Computed values

MGGAC run on SnZn2Ni3 [P-3m1] finished: density of states within about 0.2 eV of the Fermi energy = 0.472 states/eV per atom
PBEsol+SOC run on CoMnGe [P6_3/mmc] finished: density of states within about 0.2 eV of the Fermi energy = 0.764 states/eV per atom, max. atomic spin moment ms = 2.445 Bohr magnetons, maximum absolute m_orb over all atomic sites = 0.021 Bohr magnetons; vs lab value: ordered moment = 2.4 μB (hexagonal Ni2In-type, for Mn, NMR)
r2SCAN meta-GGA run on Ag3Co4 [R-3m], -1.5% axial strain in the [11-20] direction finished: cell parameter along the c axis = 46.42 Å, density = 9.742 g/cm³, mean distance to the closest neighbouring atom = 2.495 Å, d_min(Ag–first shell) = 2.639 Å, distance from Ag to its farthest first-shell neighbor = 2.977 Å, mean lateral strain ε_lat = 0.494 %
PET-OMat-S (machine-learned potential) run on Li4Y3Ge4 [Immm] finished: E_form = -0.69 eV per atom
r2SCAN meta-GGA run on U2RuGa8 [P4/mmm], +2.4% uniaxial strain along [001] (remark: not the ground state) finished: computed energy band gap = 0.00 eV
HSE06 hybrid DFT run on NaScTe2 [R-3m] finished: volume per atom = 28.9 A^3/atom
r2SCAN meta-GGA run on In4AuNi7 [P-6m2] finished: density of states within about 0.4 eV of the Fermi energy = 0.703 states/eV per atom
r2SCAN meta-GGA run on W3Ta2NbAl2 [Pm] finished: density = 13.53 g/cm³, mean distance to the closest neighbouring atom = 2.600 Å, lattice parameter along the a axis = 5.037 Å, length of lattice vector b = 5.087 Å, cell parameter along the c axis = 5.080 Å, β (conventional cell) = 90.17 degrees